DFT results

Calculations on rhombohedral MgTl2Se4 (R-3m) with r²SCAN+D3(BJ) (remark: without LO-TO splitting) yield an ω_max(Γ) of 253 1/cm.

With r2SCAN, we obtain for monoclinic Cs2WO2S2 (C2/c) (-2.25% biaxial strain in the (001) plane, other dimensions held) (remark: without LO-TO splitting) an ω_max(Γ) of 908 1/cm.

With r2SCAN, we obtain for KMgBi (P4/nmm) (at 8 GPa) a calculated bandgap of 1.66 eV. In the lab, KMgBi (P4/nmm) at ambient pressure shows a band gap of 0.02 eV (single crystal, 5.2 K, scanning tunnelling spectroscopy).

Calculations on orthorhombic Ca2MgO3 (Immm) with v2-sregTM yield a calculated minimum vertical band gap of 4.472 eV.

With PBEsol, we obtain for tetragonal Y2VAsO8 (I-4m2) a static dielectric constant κ of 10.6.

Calculations on Bi3FeO (Pm-3m) with PBEsol (remark: not the ground state) yield a bulk elastic modulus of 74 GPa.

With GFN1-xTB (tight binding), we obtain for tetragonal In3Al2P5 (I-4m2) a Hill shear modulus of 28.00 GPa, an E_VRH of 74.11 GPa, an elastic tensor component C11 of 113.2 GPa, an elastic tensor component C12 of 41.06 GPa, an elastic tensor component C13 of 58.14 GPa and an elastic tensor component C33 of 88.54 GPa.

With PBEsol, we obtain for tetragonal HfSb2 (I4/mcm) (remark: doubtful) a basal-plane resistivity due to electron-phonon scattering at room temperature of 59.78 μΩ·cm, a 300 K lattice-scattering resistivity along c of 53.57 μΩ·cm, an electron-phonon coupling strength λ of 0.152 and a mean free path of electrons at room temperature of 15.67 nm.

With r2SCAN, we obtain for Cd2ZnSeTe2 (I-4m2) a hole effective mass (harmonic mean over directions) of 0.223 mₑ.

With PBEsol, we obtain for Ba4ZnCd (Cmmm) (-1.5% biaxial strain in the (001) plane) a near-Fermi-level density of states (DOS, window half-width ≈ 0.2 eV) of 1.062 states/eV per atom, a ΔE vs. the undeformed cell of 1.996 meV atom⁻¹ and an avg. in-plane stress (+ = tension) of -0.516 GPa.

Calculations on hexagonal AgCuAl2O4 (P-6m2) (+1% biaxial strain in the (0001) plane) with r2SCAN yield a strain along the (0001) plane normal of -0.286 %.

With HSE06, we obtain for orthorhombic GeGa2O4 (Ama2) (+2% biaxial strain in the (010) plane) a calculated bandgap of 4.47 eV.